{"formula": "IrBr3", "sg": "C2/m", "case": "two-dimensional structure, 2-layer", "xc": "r2SCAN+rVV10", "calculated minimum direct energy gap [eV]": 1.934}
{"formula": "Al3AsSb2(010) surface", "sg": "Imm2", "case": "slab thickness = 12.7 Å", "xc": "PBE+D3", "valence band maximum below the vacuum level [eV]": 4.84}
{"formula": "PdNiGe2(100) surface", "sg": "Pmn21", "case": "slab thickness = 7.1 Å", "xc": "PBEsol", "work function φ [eV]": 4.53}
{"formula": "epsilon-ZrH2", "sg": "I4/mmm", "case": "neutral H_i, 24-atom host supercell, H-rich regime", "xc": "PBEsol", "energy of formation [eV]": 0.29}
{"formula": "orthorhombic GeSe", "case": "two-dimensional structure, 2-layer", "xc": "revPBE", "conduction band minimum below the vacuum level [eV]": 3.37, "observed": "GeSe (Pnma): electron affinity 4.27 eV (ionisation energy less the band gap)"}
{"formula": "MoSi5C6", "sg": "Cm", "case": "N_C (site 6 of 6), 1/18 substitution", "xc": "PBEsol", "substitution energy E_sub [eV]": -2.11}
{"formula": "Ge4STeSe2", "sg": "Pm", "xc": "rVV10", "G_VRH [GPa]": 13.70, "Hill Young's modulus EH [GPa]": 35.26, "highest phonon frequency at q = 0 for the cell used in the calculation [cm^-1]": 273.6, "Poisson's ratio (Voigt–Reuss–Hill average)": 0.287}
{"formula": "BP", "sg": "P63/mmc", "case": "two-dimensional structure, 3-layer", "xc": "rev-vdW-DF2", "mean NN distance [Å]": 1.853, "thickness between the outermost atoms [Å]": 7.175, "mean layer spacing [Å]": 3.587}
{"formula": "Ga3Al2Sb5(11-20) surface", "sg": "R3m", "case": "slab thickness = 8.7 Å", "xc": "PBE", "valence band maximum below the vacuum level [eV]": 4.67}
{"formula": "In2PAs", "sg": "R-3m", "case": "Si substituting for As, 25% Si", "xc": "r²SCAN", "unit-cell edge length a [Å]": 3.926, "c-axis lattice parameter [Å]": 19.63, "average distance from the dopant site to its 6 nearest neighbors [Å]": 2.845, "ΔV/V (per-atom volumes) [%]": -0.166}
{"formula": "shandite-type Pd3Pb2S2", "case": "As_Pb (6-fold site), dopant: As, 25%", "xc": "PBEsol", "calculated HOMO-LUMO energy gap ΔEHL [eV]": 0.000}
{"formula": "CdGeN2", "sg": "P3m1", "case": "C_N (next to 1 Ge), dopant: C, 5.56%", "xc": "PBE", "N(E) within ~0.4 eV of EF [states/eV per atom]": 0.163}
{"formula": "BaPbH6", "sg": "R-3m", "case": "(11-20) surface, 3.6 Å film", "xc": "PBEsol", "calculated band-gap energy [eV]": 0.86}
{"formula": "Al4B2As3Sb3", "sg": "P3m1", "case": "neutral Cu interstitial, 36-atom cell", "xc": "PBEsol", "displacement d_max of the most displaced host atom [Å]": 0.841}
{"formula": "LaMnSi2", "sg": "Cmcm", "xc": "LDA", "N(E) within ~0.2 eV of EF [states/eV per atom]": 0.569, "DOS spin polarization near EF [%]": -23.39, "maximum atom-resolved spin moment [μB]": 1.683, "observed": "ordered moment 2.07 μB (for Mn, give or take 0.19, at 2 K, by neutron diffraction, on a powder)"}
{"formula": "rock-salt CaSe", "sg": "Fm-3m", "xc": "PBEsol", "isotropic aggregate VP [km/s]": 5.023, "S-wave velocity of the polycrystalline material [km/s]": 2.983, "θD^el [K]": 334.8}
{"formula": "LiCoAs", "sg": "P4/nmm", "xc": "PBEsol", "remark": "doubtful", "N(E) within ~0.4 eV of EF [states/eV per atom]": 0.623}
{"formula": "Pt3S2Se4(010) surface", "sg": "C2/m", "case": "slab thickness = 22.2 Å", "xc": "LDA", "remark": "doubtful: it includes the strain energy of another functional's geometry", "E_surf [J m-2]": 1.38}
{"formula": "InAl2N3", "case": "(11-20) slab, thickness ≈ 10 Å, indices referred to the ordered cell, Ga substituted for the outermost In", "xc": "r²SCAN", "conduction band minimum below the vacuum level [eV]": 3.84}
{"formula": "AgHF2(11-20) surface", "sg": "R-3m", "case": "slab thickness = 5.6 Å", "xc": "PET-MAD-S 1.6 (machine-learned potential)", "E_surf [J m-2]": 0.28}
{"formula": "In2Ga3P5(100) surface", "sg": "Imm2", "case": "slab thickness = 6.0 Å", "xc": "PBE+D3(BJ)", "valence band maximum below the vacuum level [eV]": 5.39}
{"formula": "Al2NP(11-20) surface", "sg": "R3m", "case": "slab thickness = 6.9 Å", "xc": "PBEsol+D3(BJ)", "remark": "doubtful: it includes the strain energy of another functional's geometry", "E_surf [J m-2]": 0.92}
{"formula": "Sc5AlN6", "sg": "P2/m", "case": "Zr_Sc (site 2 of 3), 1/10 substitution", "xc": "PBEsol", "unit-cell edge length a [Å]": 5.415, "unit-cell edge length b [Å]": 3.125, "c-axis lattice parameter [Å]": 7.649, "average distance from the dopant site to its 6 nearest neighbors [Å]": 2.229, "ΔV/V (per-atom volumes) [%]": 0.340}
{"formula": "Na4IrO4", "sg": "I4/m", "case": "(001) surface, 7.1 Å film", "xc": "r²SCAN", "remark": "doubtful: it includes the strain energy of another functional's geometry", "E_surf [J m-2]": 0.32}
{"formula": "Pd4Ni2Ge3", "sg": "Amm2", "xc": "r²SCAN", "unit-cell edge length a [Å]": 3.554, "unit-cell edge length b [Å]": 10.90, "c-axis lattice parameter [Å]": 6.497, "calculated density [g/cm^3]": 10.04, "mean NN distance [Å]": 2.431, "average distance between Ge and its 9 nearest neighbours [Å]": 2.533}
{"formula": "MgZnTe2(100) surface", "sg": "Pmn21", "case": "slab thickness = 6.7 Å", "xc": "PW91", "calculated minimum direct energy gap [eV]": 2.530}
{"formula": "Al6Sb5As", "sg": "Pm", "case": "Ge_Sb (site 2 of 5), 1/10 substitution", "xc": "PET-OMat-S (machine-learned potential)", "substitution energy E_sub [eV]": 0.60}
{"formula": "H3OCl", "case": "two-dimensional structure", "xc": "PBE", "remark": "doubtful", "unit-cell edge length b [Å]": 6.254, "thickness between the outermost atoms [Å]": 2.631}
{"formula": "MoGeSi", "sg": "I4mm", "case": "neutral Ge_Mo, 27-atom cell, chemical potentials of the pure elements", "xc": "optB88-vdW", "remark": "doubtful: it includes the strain energy of another functional's geometry", "energy of formation [eV]": 4.69}
{"formula": "TiCoNi2Si2", "sg": "Pmc21", "xc": "PET-OMat-S (machine-learned potential)", "incompressibility [GPa]": 171}
{"formula": "Ga4PN3", "sg": "P-43m", "xc": "CHGNet 0.3.0 (machine-learned potential)", "V/N [Å³ per atom]": 14.3}
{"formula": "In5P2As2Sb(100) surface", "sg": "I-4m2", "case": "slab thickness = 4.3 Å", "xc": "MACE-MPA-0+D3(BJ) (machine-learned potential)", "E_surf [J m-2]": 0.59}